Ag5SbS4 (space group Cmc21) (on the r2SCAN structure) was studied in DD-RSH-CAM with spin-orbit coupling, where its calculated minimum direct band gap equals 1.77 eV. In the lab, it shows a band gap of 1.62 eV (stephanite, powder, diffuse reflectance spectroscopy). indium fluoride (space group R3̄c, #167) was studied in PBEsol, where its calculated minimum direct band gap equals 4.22 eV. Measurements on it find a band gap of 8.2 eV. tungsten oxytetrafluoride (space group P1̄, #2) was studied in HSE06+D3 (remark: D3 may have made this false), where its calculated minimum direct band gap equals 6.41 eV. BIBO (bismuth triborate) was studied in HSE06, corrected for spin-orbit coupling, where its calculated minimum direct band gap equals 5.07 eV.